Computed values

Task: estimate the r2SCAN result for the (11-20) surface plane of La2AgIn3 in P3m1, #156 (7.3 Å thick film).
Answer: work function φ 3.63 eV

Task: estimate the PBEsol result for Ag2HgGeS3Te in Cm, #8.
Answer: volume 24.2 A^3/atom

Q: What does r2SCAN give for ScGeSb in P4/nmm (remark: doubtful)?
A: The N(E) within ~0.4 eV of EF is 0.616 states/eV per atom.

Task: estimate the r2SCAN result for the (110) surface plane of PdAu2Sn4 in C2/m, #12 (3.9 Å thick film) (remark: doubtful).
Answer: N(E) within ~0.2 eV of EF 0.503 states/eV per atom

Q: What does r2SCAN+rVV10 give for the (11-20) surface of InMnGaF6 in P312 (8.1 Å film)?
A: The total magnetic moment per atom is 0.56 Bohr magnetons per atom.

Task: estimate the HISS result for the (100) surface plane of Pt2Ni2Cu5Al in C2, #5 (8.4 Å thick film) (remark: doubtful: it includes the strain energy of another functional's geometry).
Answer: surface energy 1.58 J m-2

Q: What does HSE06 give for Sb substituting for Mg in Ca2MgS3 in P-3m1 (1 in 4)?
A: The calculated widest DOS gap near the Fermi level EF is 2.104 eV and the calculated occupied-unoccupied gap is 0.000 eV.

Q: What does DD-r2SCANH give for Hg_Al (site 2 of 2) in ordered Ga0.25Al0.75N in P-4m2, #115 (1 in every 24 substituted)?
A: The calculated widest DOS gap near the Fermi level EF is 3.362 eV, the calculated occupied-unoccupied gap is 1.126 eV, the total magnetic moment per cell is 1 μB and the maximum local spin moment is 0.176 μB.
Measurements on Ga0.25Al0.75N (alloy, P63mc) find a band gap of 5.2 eV (film, doped, 295 K, photoluminescence).

Task: estimate the AM05 result for the (010) surface plane of Cs4RhO4 in C2/m, #12 (13.2 Å thick film).
Answer: ionisation energy 2.58 eV

Task: estimate the HSE06 result for the (101) surface plane of Sc3Cu2Al in P4/mmm, #123 (9.2 Å thick film).
Answer: N(E) within ~0.2 eV of EF 0.734 states/eV per atom

Task: estimate the r2SCAN+rVV10 result for Nb_Si in beta-Si3N4 (8.33% Nb-doped).
Answer: calculated widest DOS gap near the Fermi level EF 2.209 eV and calculated occupied-unoccupied gap 0.533 eV
Experimentally, undoped Si3N4 (amorphous) has a band gap of 5.0 eV (stoichiometric).

Q: What does HSE12s give for AgCuSn in F-43m, #216?
A: The calculated bandgap energy is 0.00 eV.

Q: What does PBEsol give for the (010) surface plane of InAlBSb3 in Cm, #8 (8.3 Å thick film)?
A: The surface energy is 0.51 J m-2.

Q: What does PBEsol give for the (10-10) surface of MgCuP in P63mc (3.4 Å film) (remark: doubtful)?
A: The work function φ is 4.18 eV.

Task: estimate the PBEsol result for the (10-10) surface plane of Li3NdBi2 in P-3m1, #164 (4.0 Å thick film).
Answer: surface energy 0.85 J m-2

Q: What does PBEsol give for ordered Si0.25Ge0.75O2 in Cc, #9?
A: The formation energy referenced to the C2/c phases of SiO2 and GeO2 is 7.544 meV atom⁻¹.

Task: estimate the PBEsol result for NiCu2Al in P4/mmm, #123.
Answer: N(E) within ~0.4 eV of EF 0.421 states/eV per atom

Q: What does SG4 give for the (101) surface of Zr4CoGa in P4/mcc (8.3 Å film)?
A: The calculated bandgap energy is 0.00 eV.

Task: estimate the r2SCAN result for V_As⁰ (next to 2 Ca, 1 Hf and 3 Y) in CaY2HfAs4 in P2/m, #10 (32-atom cell, chemical potentials of the pure elements).
Answer: defect formation energy 3.08 eV

Q: What does HSE06 give for the (110) surface plane of K2RuBr6 in C2/m, #12 (11.7 Å thick film)?
A: The calculated bandgap energy is 1.62 eV.

Task: estimate the r2SCAN result for Nb_Ti (3-fold site) in WTiC2 in P31m, #157 (1 in every 9 substituted).
Answer: length of lattice vector a 5.198 angstrom, cell parameter along the c axis 5.781 angstrom, average distance from the dopant site to its 3 nearest neighbors 2.134 angstrom and ΔV_atom/V_atom 0.183 %

Task: estimate the MS-B86bl result for CoPd3Zr2Si4 in C222, #21.
Answer: enthalpy of formation -0.81 eV per atom

Task: estimate the r2SCAN+SOC result for the (100) surface plane of RuSn2 in I4/mcm, #140 (9.5 Å thick film).
Answer: surface energy 1.14 J m-2

Task: estimate the LDA result for the (001) surface plane of SrSeO4 in I4_1/a, #88 (12.1 Å thick film) (remark: doubtful: it includes the strain energy of another functional's geometry).
Answer: surface energy 0.68 J m-2